* ordered AuI$_{0.25}$Cl$_{1.75}$ [P1]: r2SCAN meta-GGA computed bandgap 1.06 eV
* MnFeO$_{2}$(OH)$_{2}$ [Cc]: r²SCAN+U maximal altermagnetic spin-splitting energy 0.25 eV, average altermagnetic spin splitting 0.067 eV, energy of the lowest non-altermagnetic order relative to the lowest altermagnetic order 2.7 meV per magnetic atom
* Li$_{3}$CuS$_{2}$ [R-3c]: r2SCAN meta-GGA mass per unit volume 2.53 g/cc, E$_{compound}$ − E$_{competing}$ phases 71 meV/atom, E$_{coh}$ 3.54 eV atom⁻¹
* GdBe$_{4}$B [P6/mmm]: r2SCAN meta-GGA computed bandgap 0.00 eV
* NaPd$_{2}$AlO$_{6}$ [Cm]: r²SCAN+rVV10 mass per unit volume 4.70 g/cc, E$_{compound}$ − E$_{competing}$ phases 12 meV/atom, E$_{coh}$ 4.54 eV atom⁻¹
* CaZr$_{2}$H$_{7}$ [I4$_{1}$md]: r2SCAN meta-GGA E$_{form}$ -0.52 eV atom⁻¹
* CaY$_{2}$O$_{4}$ [Fd-3m]: HSE06 hybrid DFT mean atomic volume 15.7 A^3/atom
* I$_{2}$O$_{5}$ (iodine pentoxide) [C2]: r²SCAN+D4 E$_{form}$ -0.23 eV atom⁻¹; vs experiment: I2O5 (P21/c): formation enthalpy -158.1 kJ/mol, or -0.2341 eV/atom
* CdAlCl$_{4}$ [R-3]: r²SCAN+D4 mass per unit volume 2.82 g/cc, E$_{compound}$ − E$_{competing}$ phases 2 meV/atom
* MgV$_{2}$O$_{4}$ [I4$_{1}$/a], element: Li: the filling of voids (a learned potential's choice of filling) moles of Li atoms taken up per mole of host formula units 1
* W$_{3}$As$_{2}$O$_{12}$ [P31m]: DFT (PBE) mean atomic volume 16.1 A^3/atom
* PbLuO$_{2}$F [P2$_{1}$/c]: r²SCAN+rVV10 mass per unit volume 9.07 g/cc, E$_{compound}$ − E$_{competing}$ phases 23 meV/atom, E$_{coh}$ 5.86 eV atom⁻¹
* Li$_{3}$Sc$_{3}$Ni$_{2}$Pb$_{3}$ [P3m1]: r2SCAN meta-GGA E$_{form}$ -0.39 eV atom⁻¹
* Sr(OH)F (strontium hydroxyfluoride) [P-42$_{1}$m]: r²SCAN+rVV10 mass per unit volume 4.04 g/cc, E$_{coh}$ 4.86 eV atom⁻¹
* LiMg$_{2}$InS$_{4}$ [I-4]: r²SCAN+rVV10 mass per unit volume 2.76 g/cc, E$_{coh}$ 3.91 eV atom⁻¹
* Ta$_{3}$W$_{2}$C$_{4}$ [P-3m1]: r2SCAN meta-GGA mass per unit volume 15.27 g/cc, E$_{compound}$ − E$_{competing}$ phases 67 meV/atom, E$_{coh}$ 8.24 eV atom⁻¹, N(E$_{F}$) 0.36 per eV per atom